Q: What does MACE-MPA-0 (machine-learned potential) give for the (100) surface of stishovite (silica) in P42/mnm (6.3-Å-thick slab)?
A: The surface energy is 0.99 J/m2.
Measurements on SiO2 (phase not stated) find a mean surface energy of 0.307 J/m² (silica).

Task: estimate the HSE06 result for Ag2VPO6 in C2/m.
Answer: calculated band gap 2.75 eV

Q: What does HSE06 give for the (010) surface of Sc5GaN6 in C2/m (9.4 Å film)?
A: The calculated smallest direct gap is 2.152 eV.

Task: estimate the r2SCAN result for Sr-site K in strontium orthostannate (Sr2SnO4) in Cmce (substitution level 1/8).
Answer: calculated widest gap near the Fermi level 2.973 eV and calculated gap between filled and empty levels 0.518 eV
Experiment gives undoped Sr2SnO4 (Cmce) an optical gap of 4.6 eV (roughly, at an unstated temperature, by optical absorption).

Task: estimate the r2SCAN+rVV10 result for a neutral Se interstitial in TiSn2PtSe8 in P1 (24-atom cell, from the pure elements).
Answer: defect formation energy 1.33 eV

Q: What does PBEsol give for a slab cut parallel to the (110) plane of YInBi2 (about 9 Å thick, with scandium in place of the outermost yttrium)?
A: The mean distance to the nearest neighbour is 3.118 Å, the height between the outermost atoms is 5.933 Å and the distance from a replaced site to the nearest atom of the rest of the film is 3.048 Å.

Task: estimate the N12 result for the (100) surface of Li2RaSiS4 in I-42m (13.2-Å-thick slab) (remark: doubtful: it includes the strain energy of another functional's geometry).
Answer: surface energy 0.39 J/m2

Q: What does r2SCAN give for N-site Si (3-fold site) in SrN6 in Fddd (substitution level 1/36)?
A: The lattice constant a is 6.192 Å, the lattice constant b is 11.53 Å, the lattice constant c is 12.04 Å, the mean distance from the doped site to its nearest neighbour is 1.648 Å and the change in volume per atom is 2.887 %.